DFT results

Task: estimate the r2SCAN meta-GGA result for an O atom (bonded to 2 Ga and 1 Zn; 3.70 Å from the defect) at an O vacancy with one H 2.5 Å away (charge -1; as H on metal; the missing O was bonded to 2 In and 2 Zn; the metals nearest to the vacant site are In at 1.7 Å, Zn at 1.8 Å, In at 2.1 Å, Zn at 2.3 Å and Ga at 3.4 Å) in amorphous InGaZnO4 of low density (5.24 g/cm³) (remark: such values missed their lab check; a learned potential made the glass; it may ionize in a larger cell; metals trap two of the electrons, and in HSE06 such forms are almost never as stable as charge +1).
Answer: ¹⁷O C_Q 4.37 MHz and η_Q 0.68

Task: estimate the r2SCAN+rVV10//rev-vdW-DF2 result for CCHCH2CHCCHCH2CO/Pt(111) (remark: the same calculation in rev-vdW-DF2 missed its lab check).
Answer: formation energy (gas-phase references: CH4, H2O, H2) 7.96 eV

Q: What does r2SCAN meta-GGA give for the Cu–H complex (Cu_{Ga}–H_{i}) in GaAs (gallium(III) arsenide) (net spin 1 μB at charge 0 and 0 μB at charge -1) (remark: depends on the cell's size; from an extrapolated curve; such barriers missed their lab check, and real ones can be far lower)?
A: The classical hole trapping barrier from configuration-coordinate potential energy curves, defect charge -1 before capture is 0.06 eV.

Task: estimate the ωB97M-V//ωB97X-D3(BJ) result for gaseous AsMe2(OiPr) (name: isopropoxydimethylarsine).
Answer: As 4p character of the orbital vacated on vertical ionization 47 %, O 2p character of the orbital vacated on vertical ionization 17 %, As 4s character of the orbital vacated on vertical ionization 13 %, C 2p character of the orbital vacated on vertical ionization 12 %, H 1s character of the orbital vacated on vertical ionization 7 % and r_rms (ionized orbital, vertical ionization) 1.8 Å

Task: estimate the r2SCAN meta-GGA result for cubic CoAl (cobalt aluminide) [#221] (under a constant hydrostatic pressure of 4 GPa, in tension along [111], other stresses relaxed, stress and strain counted from the hydrostatic state) (remark: run without spin, though a magnetic state lies lower at the highest stress).
Answer: true stress σ at a tensile strain of 1% 3.97 GPa, true stress σ at a tensile strain of 2.5% 9.25 GPa, true stress σ at a tensile strain of 5% 16.7 GPa, true stress σ at a tensile strain of 7.5% 22.5 GPa, true stress σ at a tensile strain of 10% 26.9 GPa and true stress σ at a tensile strain of 12.5% 30.2 GPa

Task: estimate the HSE06 hybrid DFT result for the Mn–P complex (Mn_{Ga}–P_{N}) in GaN (gallium(III) nitride) (charge +1, spin 3/2, about Cs symmetry, nucleus: P with 1 Mn at 2.21 Å and 3 Ga at 2.25 to 2.26 Å, part of the defect, 2.21 Å from the atom with the most spin).
Answer: spin density integrated over the atom's Voronoi cell -0.178 electrons, s-orbital spin population in the atom's PAW sphere -0.010 electrons, PAW-sphere p spin population of the atom -0.127 electrons and d contribution to the site's PAW-sphere spin magnetisation 0.010 electrons

Task: estimate the r2SCAN meta-GGA result for the (211) face of cubic Nb (niobium metal) [#229] (16.2 Å slab, relaxed in the 1×1 cell, cut between atomic planes 1.35 Å apart) (remark: r2SCAN probably overstates the clean faces' magnetism).
Answer: electron work function 3.8 eV
As measured, it has a work function of 4.45 eV ((211) face).

Q: What does HISS give for H interstitial in amorphous In-Ta-O (In:Ta = 5:1) (remark: a learned potential made the glass; not checked against measurements; leaves out levels buried in the valence band; some of its traps are shallow in r2SCAN, and may ionise in a larger cell)?
A: The SD of the filled KS defect eigenvalue over sites, q = -1, OH plus trapped electron pair is 0.29 eV.

Task: estimate the r2SCAN meta-GGA result for a normal Ge-Ge bond close to the Ge(001)/GeO2 interface in model 2 (0.0 Å into the Ge from interface 1, total charge +1, reaction: Ge-H-Ge → Ge-Ge + H on a nearby anion) (remark: one path at one site in one model; the products have a lower arrangement; only H's modes are counted; not checked against measurements).
Answer: ZPE correction to the forward barrier (H) -0.066 eV, ZPE(TS) − ZPE(initial state), D isotope -0.047 eV, zero-point contribution to the barrier of the back reaction with hydrogen -0.197 eV, zero-point contribution to the barrier of the back reaction with deuterium -0.139 eV, ZPE(final state) − ZPE(initial state), H isotope 0.131 eV and ΔE_ZPE (reaction, D) 0.092 eV

Task: estimate the DD-PBE0 on HSE06 geometries result for the Mg–N complex (Mg_{B}–N_{B}) in hexagonal boron nitride (at the measured lattice, charge 0, spin 1/2, about C1 symmetry, nucleus: Mg with 4 N at 1.88 to 2.20 Å, part of the defect, 2.83 Å from the atom with the most spin) (remark: the isotropic part lacks core polarization).
Answer: ²⁵Mg Fermi contact term a_iso -2.44 MHz and anisotropic ²⁵Mg hyperfine coupling constant b (A∥ = a + 2b) -0.45 MHz

Q: What does DFT-LDA give for a bilayer of GaSe-type Ga2SeTe (Se-Ga-Ga-Te from the bottom) on ZrSe2 in AbC AccA stacking (sites lettered from the bottom, anions in capitals, strained to a common lattice) (remark: not checked against measurements; rough, as the gap is nearly or fully closed)?
A: The energy of the valence band top measured from the vacuum level above is -4.881 eV and the vacuum-aligned CBM (top-side vacuum reference) is -4.866 eV.

Task: estimate the LAK on r2SCAN geometries result for a Zn atom (bonded to 4 O; 2.89 Å from the defect) at interstitial H (charge -1; as H on metal; nearest metals Zn at 1.8 Å, Zn at 1.8 Å, Zn at 2.6 Å, Zn at 2.8 Å and Zn at 2.8 Å) in amorphous GaZnO_x (Ga/Zn = 1/5) (remark: such values missed their lab check; a learned potential made the glass; usually not the lowest form at this charge).
Answer: nuclear quadrupole coupling constant C_Q of ⁶⁷Zn 19.5 MHz

Task: estimate the HSE06 ΔSCF on r2SCAN+rVV10 geometries result for a Si atom (in SiH3; bonded to 3 H, and to Ge of the surface) of reacted SiH3Cl (split into SiH3 (on Ge) and Cl (on Ge)) on bare Ge(100), with buckled dimers (p(2×2)) (coverage 0.78 per nm²) (remark: not checked against measurements; other products may be lower).
Answer: ΔE_B(Si 2p3/2) relative to gaseous SiH3Cl (reference Si bound to 3 H and Cl) -3.19 eV

Q: What does harmonic transition-state theory on optB88-vdW//rev-vdW-DF2 give for HCOOH* → CHOH* + O* on Cp-precovered Ru(0001) (1.9 Cp/nm²) (1.59 nm² cell) (remark: the same calculation in rev-vdW-DF2 missed its lab check on clean surfaces' barriers)?
A: The lg(k_fwd/s⁻¹) at 200 °C is 4.4, the lg(k_fwd/s⁻¹) at 300 °C is 5.8 and the lg(k_fwd/s⁻¹) at 400 °C is 6.7.

Task: estimate the r2SCAN+rVV10 result for a C atom (in a molecule with no bond to the surface; bonded to 3 H and Si; one of 6 alike) of intact adsorbed SiMe3(NHSiMe3) on hydroxylated α-Al2O3(0001), with 15.3 bridging OH per nm² (coverage 0.73 per nm²).
Answer: bond length d(C-H) 1.09 Å, bond length d(C-Si) 1.87 Å and perpendicular height above the outermost heavy atom of the adsorbate-free substrate 3.0 Å

Q: What does r2SCAN meta-GGA give for a Zn atom (bonded to 4 O; to 5 O without the defect; 3.14 Å from the defect) at an O vacancy holding two H (charge 0; as two H on metals; the missing O was bonded to 2 In and 2 Zn; nearest metals Zn at 2.1 Å, In at 2.3 Å, In at 2.5 Å, In at 3.0 Å and Zn at 3.3 Å) in amorphous InZnO_x (In/Zn = 2/1) (remark: such values missed their lab check; a learned potential made the glass; includes a lasting rearrangement of the glass)?
A: The nuclear quadrupole coupling constant C_Q of ⁶⁷Zn is 21.2 MHz and the η_Q is 0.59.

Q: What does r2SCAN molecular dynamics give for one impact of a neutral 50 eV Ar atom on clean (110) surface of molybdenum (incident along the normal, aimed at a point 0.1 Å from the middle of the widest gap between the top atoms, on a line that passes 1.56 Å from Mo at the top and 1.72 Å from Mo at the top, slab at 0 K) (remark: one trajectory, not a mean)?
A: The max. Ar depth relative to the highest host atom (positive below, negative above) is 0.93 Å, the nearest approach of the impinging particle to any molybdenum atom is 1.47 Å and the largest recoil energy imparted to any one molybdenum atom of the target is 19.11 eV.

Q: What does r2SCAN with HSE06 band edges give for a Sr-for-Zr substitution in antiferroelectric PZO (in the growth that favours it most, with chemical potentials relative to the elements of -5.67 eV for Sr and -9.04 eV for Zr) (remark: not checked against measurements)?
A: The E_f(q = 0, E_F = E_VBM) is 2.93 eV, the E_f(q = -2, E_F = E_VBM) is 4.54 eV and the midgap formation energy is 0.68 eV.

Q: What does r2SCAN meta-GGA give for cubic Mo3Si (trimolybdenum silicide) [#223] (Cr3Si-type structure, in tension along [110], other stresses relaxed)?
A: The volume change at 1% tensile strain is 0.4 %, the volume change at 2.5% tensile strain is 1.1 %, the volume change at 5% tensile strain is 2.2 %, the volume change at 7.5% tensile strain is 3.3 %, the volume change at 10% tensile strain is 4.4 % and the volume change at 12.5% tensile strain is 5.5 %.

Task: estimate the HSE06 on r2SCAN geometries result for an O atom (bonded to 3 Ga and 1 Zn at 1.84 to 2.50 Å) in amorphous GaZnO_x (Ga/Zn = 2/1) (defect-free, quenched sample 5) (remark: such values missed their lab check; a learned potential made the glass).
Answer: ¹⁷O C_Q 5.06 MHz

Task: estimate the PBEsol on HSE06 geometries result for W on Hf's site next to interstitial O in HfZrO4 [Pc] (polar orthorhombic phase, Hf and Zr in alternate (001) planes, charge -1, spin 1/2, about C1 symmetry, nucleus: W with 7 O at 1.85 to 2.24 Å, part of the defect and with the most spin).
Answer: spin density integrated over the atom's Voronoi cell 0.691 electrons

Task: estimate the r2SCAN meta-GGA result for the Ge–Zn complex (Ge_{In}–Zn_{In}) in bixbyite indium(III) oxide (charge 0, on the In site with 6 O at 2.18 Å and the In site with 6 O at 2.13 to 2.23 Å).
Answer: O Bader charge (one atom, 1.3 Å from the defect center) -1.28 e, O Bader charge (one atom, 1.4 Å from the defect center) -1.29 e, O Bader charge (one atom, 2.5 Å from the defect center) -1.29 e, mean Bader charge per atom for 3 O atoms lying 2.7 Å from the defect center -1.28 e, mean Bader charge per atom for 2 In atoms lying 2.8 Å from the defect center 1.93 e and O Bader charge (one atom, 3.0 Å from the defect center) -1.28 e

Task: estimate the r2SCAN meta-GGA result for a Mn-for-Ti substitution in anatase titania (net spin 4 μB at charge -1 and 5 μB at charge -2) (remark: one charge would lose its carrier to a band).
Answer: generalized coordinate change ΔQ, charge states -1/-2 2.19 amu^½ Å and max. atomic displacement, -1/-2 0.26 Å

Q: What does LAK on r2SCAN geometries give for an O atom (bonded to 4 Zn; 2.89 Å from the defect) at an O vacancy (charge 0; the missing O was bonded to 1 Ga and 3 Zn; nearest metals Zn at 1.5 Å, Ga at 1.7 Å, Zn at 2.2 Å, Zn at 2.2 Å and Zn at 3.3 Å) in amorphous GaZnO_x (Ga/Zn = 1/2) (remark: such values missed their lab check; a learned potential made the glass; the sign means little, as η is near 1)?
A: The ¹⁷O C_Q is -1.18 MHz.